First-principles data

Compound & Symmetry & System & Method & Remark & Highest phonon wavenumber at q = 0 (without LO–TO splitting) [cm^-1] & expt. \\
\hline
In3GaNAs3 & Amm2 & - & PET-OMat-S (machine-learned potential) & without LO-TO splitting & 417 & - \\
hexagonal iron germanide & - & -1.2% uniaxial strain along [1-100] & HSE06 & without LO-TO splitting & 315 & unstrained FeGe (cubic B20, P213): highest zone-centre phonon = 290 cm⁻¹ (single crystal, far-infrared reflectivity) \\